Calculated properties

As measured, unstrained NbRh3 (Pm-3m) has a volume of 14.34 Å³/atom (diffraction). At the DFT (PBEsol) level, NbRh3 (space group Pm-3m) (+3% biaxial strain in the (110) plane) shows a volume of 14.8 Å³/atom.
At the HSE06 hybrid DFT level, monoclinic Na2AcYTe4 (space group P2/m) shows a calculated band gap of 2.13 eV.
According to r2SCAN meta-GGA, monoclinic CsLiMgO2 (space group C2/m) has a mean electronic relative permittivity of 3.251 and a long-wavelength refractive index (mean over directions) of 1.803.
In the lab, MgSiO3 (R-3) at ambient pressure shows a highest zone-centre phonon of 802 cm⁻¹ (powder, 293 K, Raman spectroscopy). According to DFT (PBEsol), MgSiO3 (space group R3c) (at 1.5 GPa) (remark: without LO-TO splitting) has a top optical phonon of 840 cm-1.
At the r2SCAN meta-GGA level, orthorhombic TiNb2Al9 (space group Fmmm) shows an electron-phonon coupling constant λ of 0.153 and an electrons' mean free path at 300 K of 14.60 nm.
According to r2SCAN meta-GGA, tetragonal ordered TiPtSn0.25Si0.75 (space group I-42m) has a lowest optical phonon at the zone centre (negative if imaginary) of 108.0 cm⁻¹, a mean lattice thermal conductivity at 300 K of 18.93 W/(m K), a lattice thermal conductivity across the c axis at 300 K of 19.38 W/(m K), a lattice thermal conductivity along the c axis at 300 K of 18.05 W/(m K) and a mean lattice thermal conductivity at 300 K with a single isotope of each element of 19.35 W/(m K).
At the HISS level, rhombohedral Hf2Ti2Ru (space group R-3m) shows a volume of 18.0 Å³/atom.
According to MS-PBEl, trigonal Rh2Al2Sn (space group P-3m1) (fixed Rh2In2Sn cell) has a density of states within about 0.2 eV of the Fermi level of 0.476 states/eV per atom.
According to HSE06 hybrid DFT, triclinic KCdGaTe3 (space group P1) has a calculated smallest direct gap of 1.151 eV.
According to DFT (PBEsol), hexagonal ScPt2Al (space group P63/mmc) (remark: without LO-TO splitting) has a top optical phonon of 331 cm-1.
According to DFT-LDA, tetragonal K2CdSnS4 (space group I-4) (pressure: 1 GPa) has a calculated smallest direct gap of 1.699 eV.
According to DFT (PBEsol), tetragonal ordered CdSi0.5Ge0.5P2 (space group I-4) has a bulk modulus of 78 GPa.